DFT results

tetragonal InTe (I4/mcm), -1.5% uniaxial strain along [110] by PET-OMAD-S (machine-learned potential) -> volume 30.3 Å3/atom [measured: unstrained InTe (Fm-3m): volume = 29.22 Å³/atom (diffraction)]
CoFeMn2 (P4/mmm, no. 123) by MACE-MPA-0 (machine-learned potential) -> volume 11.7 Å3/atom
Ge2Bi2O5 (P-3m1, no. 164) by DFT-LDA -> density of electronic states g(E) within roughly 0.2 eV on either side of the Fermi level 0.088 states/eV per atom
In6Pd3Cu2Co (P2/m, no. 10), using the CoCu2Au3In6 cell parameters by GGA-PBE -> calculated bandgap energy 0.00 eV
PtCoFe6 (P4/mmm, no. 123), (001) biaxial strain, ε = +1% by EAM (force field) -> volume 11.6 Å3/atom
hexagonal NiSe (P63/mmc) by SevenNet-0 (machine-learned potential) -> formation energy from the elements -0.24 eV/atom [measured: NiSe (phase not stated): formation enthalpy = -74.9 kJ/mol (298 K)]
HfVCN (R3m, no. 160), using the TiHfCN cell parameters by GGA-PBE -> mean NN distance 2.196 Å, mean V-site bond distance (CN = 6) 2.187 Å
NaCl-type strontium telluride by SCAN -> hole effective mass mh* harmonically averaged over directions 0.380 m_0